Calculated properties

[r²SCAN] SnSi3Ge3C (Cm) (remark: doubtful: the cell and its end members may not have kept one structure): energy of mixing ΔE_mix (reference states: SnSi3Ge4 and SnSi3C4, both in space group Cm) = 130.1 meV/atom
[PBEsol] trigonal AlBNP (P3m1), (11-20) surface, 7.9 Å slab: ionization potential = 5.24 eV
[HSE06@PBE] tetragonal hafnium oxide, (100) surface, 8.8 Å slab: CBM depth below vacuum = 1.39 eV; vs experiment: HfO2 (phase not stated): electron affinity 2.5 eV
[LDA] CsPbBrCl2 perovskite (P4/mmm): hole effective mass (harmonic mean over directions) = 0.183 m_e
[r²SCAN] monoclinic HfGeSi2O8 (P2_1) (remark: doubtful): hole effective mass (harmonic mean over directions) = 5.402 m_e
[PBEsol] ordered Hf0.5Ti0.5Te2, neutral vacant Te site (VTe) (next to 2 Hf and 1 Ti) in a sheet, 36-atom supercell: calculated E_gap (HOMO-LUMO) = 0.000 eV
[PBEsol] monoclinic GaAlS3 (C2/m), (100) surface, 22.7 Å slab: calculated electronic band gap = 0.78 eV
[PBEsol] orthorhombic BaSbBr (Fdd2), (010) surface, 12.8 Å slab: specific surface energy = 0.31 J m⁻²
[PBE] orthorhombic HfZr2CN2 (Imm2), (010) surface, 4.6 Å slab (remark: doubtful: it includes the strain energy of another functional's geometry): specific surface energy = 1.64 J m⁻²
[PBE] AlAs, (110) film, about 10 Å thick, with Sb for the outermost As: calculated E_g^dir = 1.069 eV
[r2SCAN+D3(BJ)] rhombohedral WSeTe (R3m), ultrathin sheet, 4-layer stack: cleaving energy = 0.54 J m⁻²
[PBE] tetragonal silver(II) oxide (AgO) (P4_2/mmc), substitutional Li on the Ag site (LiAg), 6.25% Li doping (remark: doubtful: the average over energy may be far from the value at the Fermi level itself, and can even change the other way): mean density of states in a window of roughly ±0.4 eV centred on E_F = 0.492 states/eV per atom
[PBE+D3(BJ)] LiGaS2, (11-20) film, about 8 Å thick (on the ordered crystal's own axes), with O for the outermost S: CBM depth below vacuum = 3.48 eV
[RPBE] Hf3S2Se2Te2, ultrathin sheet: mean density of states in a window of roughly ±0.4 eV centred on E_F = 0.143 states/eV per atom
[PBEsol] trigonal CdZnSSe (P3m1), neutral vacant Cd site (VCd) (next to 3 S and 1 Se), 32-atom supercell: calculated largest E_g near the Fermi energy = 1.048 eV, calculated E_gap (HOMO-LUMO) = 0.000 eV; vs experiment: Cd0.5Zn0.5S0.5Se0.5 (wurtzite, P63mc): band gap 2.45 eV (film, 300 K, optical transmission)
[WC] D019 Ni3Sn (remark: doubtful): mean density of states in a window of roughly ±0.2 eV centred on E_F = 0.586 states/eV per atom